Computed values

Compound  Space group  Method  Result  observed
Co6TaTi  P4/mmm, tetragonal  DFT-LDA  second-order elastic constant C33 396.7 GPa; second-order elastic constant C44 189.4 GPa; Poisson's ratio (Hill) 0.279; polycrystalline longitudinal sound velocity 6.508 km/s; polycrystalline transverse sound velocity 3.601 km/s; Debye temperature (elastic) 537.9 K  -
sodium scandium tetrafluoride (NaScF4)  R-3m, rhombohedral  GGA-PBE  second-order elastic constant C33 80.98 GPa; second-order elastic constant C44 33.12 GPa; Poisson's ratio (Hill) 0.294; polycrystalline longitudinal sound velocity 5.628 km/s; polycrystalline transverse sound velocity 3.042 km/s; Debye temperature (elastic) 433.2 K  -
ordered AlP0.5As0.5  P-4m2, tetragonal  GGA-PBEsol  second-order elastic constant C33 117.3 GPa; second-order elastic constant C44 55.12 GPa; Poisson's ratio (Hill) 0.273; calculated Vickers hardness (empirical relation) 6.413 GPa; polycrystalline longitudinal sound velocity 6.661 km/s; polycrystalline transverse sound velocity 3.723 km/s  -
InTi2S4I  P4/mmm  GGA-PBE  second-order elastic constant C33 62.35 GPa; second-order elastic constant C44 7.67 GPa  -
2H-WS2  P63/mmc  DFT-LDA  second-order elastic constant C33 66.32 GPa; second-order elastic constant C44 27.63 GPa; Poisson's ratio (Hill) 0.188  -
ordered In0.75Al0.25N  P3m1, trigonal  GGA-PBEsol  second-order elastic constant C33 275.2 GPa; second-order elastic constant C44 52.58 GPa  -
SrHCl  P63/mmc  GGA-PBE  second-order elastic constant C33 47.69 GPa; second-order elastic constant C44 24.07 GPa; Poisson's ratio (Hill) 0.220; polycrystalline longitudinal sound velocity 4.452 km/s; polycrystalline transverse sound velocity 2.667 km/s; Debye temperature (elastic) 319.5 K  -
CuPt-ordered In0.5Al0.5P  -  PBE+D3  second-order elastic constant C33 142.2 GPa; second-order elastic constant C44 33.05 GPa; Poisson's ratio (Hill) 0.276; calculated Vickers hardness (empirical relation) 5.737 GPa; polycrystalline longitudinal sound velocity 5.800 km/s; polycrystalline transverse sound velocity 3.227 km/s  -
AgGeY  P-62m, hexagonal  r²SCAN  second-order elastic constant C33 160.1 GPa; second-order elastic constant C44 65.20 GPa; Poisson's ratio (Hill) 0.242; polycrystalline longitudinal sound velocity 4.797 km/s; polycrystalline transverse sound velocity 2.799 km/s; Debye temperature (elastic) 336.9 K  -
rutile tin dioxide  -  AM05  second-order elastic constant C33 376.8 GPa; second-order elastic constant C44 81.52 GPa; Poisson's ratio (Hill) 0.305  C33 449.6 GPa (cassiterite (rutile structure), 298 K), C44 103.1 GPa (single crystal, 300 K), Poisson's ratio 0.29 (298 K)
chalcopyrite silver gallium telluride  -  DFT-LDA  second-order elastic constant C33 67.20 GPa; second-order elastic constant C44 26.66 GPa; Poisson's ratio (Hill) 0.336; polycrystalline longitudinal sound velocity 3.616 km/s; polycrystalline transverse sound velocity 1.797 km/s; Debye temperature (elastic) 194.6 K  longitudinal speed of sound 2.99 km/s, Debye temperature 182 K (calorimetric, low-temperature heat capacity)
MgCd3  P-6m2  GGA-PBE  second-order elastic constant C33 65.21 GPa; second-order elastic constant C44 8.98 GPa; Poisson's ratio (Hill) 0.399; polycrystalline longitudinal sound velocity 2.840 km/s; polycrystalline transverse sound velocity 1.166 km/s; Debye temperature (elastic) 139.4 K  -
wurtzite GaAs  P63mc  GGA-PBEsol  second-order elastic constant C33 154.9 GPa; second-order elastic constant C44 34.67 GPa; Poisson's ratio (Hill) 0.245; calculated Vickers hardness (empirical relation) 6.463 GPa; polycrystalline longitudinal sound velocity 4.890 km/s; polycrystalline transverse sound velocity 2.842 km/s  GaAs (F-43m): Poisson's ratio 0.24, microindentation hardness 721 kgf/mm², longitudinal speed of sound 5.24 km/s, transverse speed of sound 3.35 km/s (300 K)
cadmium chloride (CdCl2)  R-3m, rhombohedral  r2SCAN+rVV10  second-order elastic constant C33 24.32 GPa; second-order elastic constant C44 7.35 GPa; Poisson's ratio (Hill) 0.288  -
Rb2BrI  P4/mmm  DFT-LDA  second-order elastic constant C33 44.81 GPa; second-order elastic constant C44 10.83 GPa  -
rutile (titanium dioxide)  -  GGA-PBEsol  second-order elastic constant C33 497.1 GPa; second-order elastic constant C44 119.1 GPa; Poisson's ratio (Hill) 0.291  C33 484 GPa (rutile, single crystal, 293 K), C44 124.4 GPa (rutile, single crystal, 298 K, adiabatic), Poisson's ratio 0.28 (296 K, purity 99.6%, sample density 4.01 g/cm3)
AlInO3  R-3c, rhombohedral  GGA-PBE  second-order elastic constant C33 284.3 GPa; second-order elastic constant C44 83.85 GPa; Poisson's ratio (Hill) 0.324; polycrystalline longitudinal sound velocity 6.718 km/s; polycrystalline transverse sound velocity 3.425 km/s; Debye temperature (elastic) 525.4 K  -
2H beta-gallium selenide  -  PBE+D3(BJ)  second-order elastic constant C33 38.55 GPa; second-order elastic constant C44 9.27 GPa; Poisson's ratio (Hill) 0.250  -
4H diamond (C)  P63/mmc  GGA-PBEsol  second-order elastic constant C33 1279 GPa; second-order elastic constant C44 479.4 GPa; Poisson's ratio (Hill) 0.078; calculated Vickers hardness (empirical relation) 80.05 GPa; polycrystalline longitudinal sound velocity 18.08 km/s; polycrystalline transverse sound velocity 12.23 km/s  C (Fd-3m): transverse speed of sound 12.35 km/s (295 K, Voigt-Reuss-Hill average of measured elastic constants); C (cubic, Fd-3m): longitudinal speed of sound 18.2 km/s; C (diamond, Fd-3m): Poisson's ratio 0.07 (indenter), Vickers hardness 10000 kgf/mm² (CVD diamond)
N4O3Si3Y2  P-421m, tetragonal  GGA-PBE  second-order elastic constant C33 268.4 GPa; second-order elastic constant C44 74.70 GPa; Poisson's ratio (Hill) 0.255; polycrystalline longitudinal sound velocity 8.094 km/s; polycrystalline transverse sound velocity 4.641 km/s; Debye temperature (elastic) 670.1 K  -
ordered Cd0.5Mg0.5S0.5Se0.5  P3m1, trigonal  GGA-PBE  second-order elastic constant C33 79.56 GPa; second-order elastic constant C44 14.47 GPa; Poisson's ratio (Hill) 0.348; polycrystalline longitudinal sound velocity 4.268 km/s; polycrystalline transverse sound velocity 2.062 km/s; Debye temperature (elastic) 231.9 K  -
Y2AlN3  I4/mmm  GGA-PBEsol  second-order elastic constant C33 321.0 GPa; second-order elastic constant C44 123.2 GPa  -
wurtzite BP  P63mc  GGA-PBEsol  second-order elastic constant C33 465.4 GPa; second-order elastic constant C44 133.8 GPa  -
IMg2P  R3m, rhombohedral  PBE+D3(BJ)  second-order elastic constant C33 36.56 GPa; second-order elastic constant C44 5.73 GPa  -
LaSi2Zn3  P6/mmm, hexagonal  GGA-PBE  second-order elastic constant C33 151.0 GPa; second-order elastic constant C44 33.21 GPa; Poisson's ratio (Hill) 0.290; polycrystalline longitudinal sound velocity 4.644 km/s; polycrystalline transverse sound velocity 2.525 km/s; Debye temperature (elastic) 316.4 K  -
ordered Sc0.5In0.5N  P4/mmm, tetragonal  r²SCAN  second-order elastic constant C33 315.8 GPa; second-order elastic constant C44 141.9 GPa  -
As2Ga3P  P3m1, trigonal  GGA-PBE  second-order elastic constant C33 139.8 GPa; second-order elastic constant C44 38.99 GPa; Poisson's ratio (Hill) 0.226; calculated Vickers hardness (empirical relation) 6.623 GPa; polycrystalline longitudinal sound velocity 5.111 km/s; polycrystalline transverse sound velocity 3.042 km/s  -
NbS4Sb  P-6m2, hexagonal  rVV10  second-order elastic constant C33 45.51 GPa; second-order elastic constant C44 3.22 GPa  -
AgIO4  I-42m, tetragonal  revPBE+D3(BJ)  second-order elastic constant C33 41.87 GPa; second-order elastic constant C44 8.77 GPa; Poisson's ratio (Hill) 0.407  -
brucite H2MgO2  P-3m1, trigonal  r2SCAN+rVV10  second-order elastic constant C33 79.71 GPa; second-order elastic constant C44 31.99 GPa; Poisson's ratio (Hill) 0.200  C33 46.3 GPa (brucite, trigonal, single crystal, 300 K, Brillouin scattering), C44 21.7 GPa (brucite, trigonal, single crystal, 300 K, Brillouin scattering)
CaLi5  P6/mmm, hexagonal  DFT-LDA  second-order elastic constant C33 27.11 GPa; second-order elastic constant C44 8.98 GPa  -
ordered Li3OCl0.5Br0.5  P4/mmm, tetragonal  DFT-LDA  second-order elastic constant C33 109.6 GPa; second-order elastic constant C44 50.56 GPa; Poisson's ratio (Hill) 0.206; polycrystalline longitudinal sound velocity 6.542 km/s; polycrystalline transverse sound velocity 3.981 km/s; Debye temperature (elastic) 586.1 K  -